Calculated properties

compound & symmetry & case & theory & remark & result & experiment \\
\hline
Sr3ZnNb2O9 & P-3m1 & - & HSE06 & - & computed least direct gap 4.62 eV & - \\
SbOBr(001) surface & P4/nmm & - & HSE06, as a correction to r²SCAN+rVV10 & - & ionisation energy by HSE06 6.96 eV; electron affinity by HSE06 4.73 eV & - \\
NiGeP(10-1) surface & P21/c & non-spin-polarized & r2SCAN & - & work function 4.90 eV & - \\
Be35MnSe36 & Cm & - & HSE06 & - & computed band gap 3.71 eV & - \\
AlB2-type CrB2 & P6/mmm & - & r2SCAN & - & shear modulus 198 GPa; Young's modulus 461 GPa & shear modulus 175 GPa (single crystal, 300 K, rectangular parallelepiped resonance), Young's modulus 540 GPa \\
Sn4(CO3)I6·H2O & P21/m & - & r²SCAN+rVV10 & - & magnetic moment 0.00 μB/atom & - \\
LiBS2 & I-42d & - & r²SCAN+rVV10, without spin-orbit coupling, averaged at 300 K, over all directions & - & mean hole mass 0.54 mₑ & - \\
RbMo6Se7 & R-3 & - & r2SCAN & - & shear modulus 14 GPa; Young's modulus 37 GPa & - \\
Ba3Ge5 & Cmcm & - & r2SCAN & - & bulk modulus 39 GPa & - \\
Cu17Sn2(21-31) surface & R-3m & - & r2SCAN & - & surface energy 1.30 J/m2 & - \\
Fe5Si & Immm & - & r2SCAN & - & largest atomic moment 2.83 μB; magnetisation 2.08 T; size of the spin polarisation at Fermi level 47 %; lead of parallel spins over the best other order 47 meV per magnetic atom & - \\
Ti5Nb2Mo5(31-3) surface & C2/m & - & r2SCAN & - & work function 4.53 eV & - \\
ScNi4Sn & F-43m & - & r2SCAN & - & formation energy -0.38 eV/atom & - \\
Ag5Al4(110) surface & Cmcm & - & r2SCAN & - & work function 4.33 eV & - \\
Fe7Ti3O15 & R-3 & - & r2SCAN & the magnetic order is undecided & magnetic moment 0.48 μB/atom & - \\
CuZnPdO4 & Imma & - & r2SCAN & - & computed least direct gap 0.22 eV & - \\